Calculated properties

thortveitite-type In2Ge2O7 [C2/m], -1.6% uniaxial strain along [100]; DFT (PBE); unit-cell parameter a: 6.648 Å; unit cell dimension b: 9.016 Å; c: 5.023 Å; crystallographic density D_x: 5.496 g/cc; mean nearest-neighbour distance: 1.837 Å; shortest In–neighbor distance in the first coordination shell: 2.143 Å; vs measured: In2Ge2O7 (C2/m): a = 6.647, b = 8.773, c = 4.918 Å (300 K, X-ray diffraction, on the paper's own axes)
fluorite CdF2 [Fm-3m], -1% biaxial strain in the (111) plane; DFT (PBE); volume per atom: 13.7 Å^3/atom; vs measured: unstrained CdF2 (Fm-3m): volume = 13.03 Å³/atom (diffraction)
AuCu3-type YIn₃ [Pm3̄m]; r2SCAN meta-GGA; electronic density of states near the Fermi level (within about 0.2 eV): 0.454 states/eV per atom
Ru₃Ir₂Co [P3̄m1]; PET-OMat-S (machine-learned potential); polycrystalline shear modulus in the Voigt-Reuss-Hill approximation: 178.8 GPa; polycrystalline Young's modulus (Hill): 442.0 GPa; C11: 560.9 GPa; C12: 165.9 GPa; C13: 123.9 GPa; C33: 566.2 GPa
γ-trisilicon tetranitride; AM05; theoretical direct band gap: 3.239 eV; vs measured: band gap = 5.05 eV (γ, spinel)
Hf5AlSiC3 [R3m], +1% biaxial strain in the (0001) plane; DFT (PBEsol); (0001) out-of-plane strain: -0.621 %
hexagonal Ge2Sb2Te5 [P-3m1], -2% biaxial strain in the (0001) plane; rev-vdW-DF2; volume per atom: 29.5 Å^3/atom
Ga₃Al₂N₅ [R3m], (0001)-plane biaxial strain: +1.5%, cell clamped out of plane; r2SCAN meta-GGA; conduction-band effective mass: 0.22 m_e
TaNbO₅ [Pmc2₁], -1.5% uniaxial deformation along [100]; r2SCAN meta-GGA (remark: doubtful); conduction-band effective mass: 0.72 m_e
TiAl2 [Cmmm], -1.2% uniaxial strain along [100]; PW91; electronic density of states near the Fermi level (within about 0.2 eV): 0.436 states/eV per atom
Co₃NiSi₈ [I4/mmm]; revTPSS; volume per atom: 12.5 Å^3/atom
WTiO4 [P-421m]; MS2 (remark: doubtful: the average over energy may be far from the value at the Fermi level itself, and can even change the other way); electronic density of states near the Fermi level (within about 0.4 eV): 0.475 states/eV per atom
TiSn₂SiO₈ [P3m1]; DFT (PBEsol) (remark: doubtful); m_h* (harmonic average over directions): 3.106 m_e
TiW [Cmmm], +1.2% uniaxial strain along [001]; PET-MAD-S 1.6 (machine-learned potential); volume per atom: 16.2 Å^3/atom
Hf2CuZnSi4 [P-4m2]; PET-OMAD-S (machine-learned potential); polycrystalline shear modulus in the Voigt-Reuss-Hill approximation: 83.29 GPa; polycrystalline Young's modulus (Hill): 205.5 GPa; C11: 226.1 GPa; C12: 101.8 GPa; C13: 83.78 GPa; C33: 178.4 GPa
MoSSe, sheet; HSE06@PBE; theoretical energy band gap: 2.03 eV